DFT results

## TaMo(010) surface (Cmmm), film 9.2 angstroms in thickness
PBEsol results
work function: 4.76 eV

## Ti₄AgCu(110) surface (P4/mmm), film 4.1 angstroms in thickness
r2SCAN results
work function: 3.93 eV

## Fe(001) surface (Fm3̄m), film 8.5 angstroms in thickness
PBEsol results
remark: doubtful
work function: 5.03 eV
expt.: Fe (Im-3m): work function 4.67 eV ((001) face)

## CoPt₂Ni₃(100) surface (C2/m), film 12.8 angstroms in thickness
PBE results
work function: 5.16 eV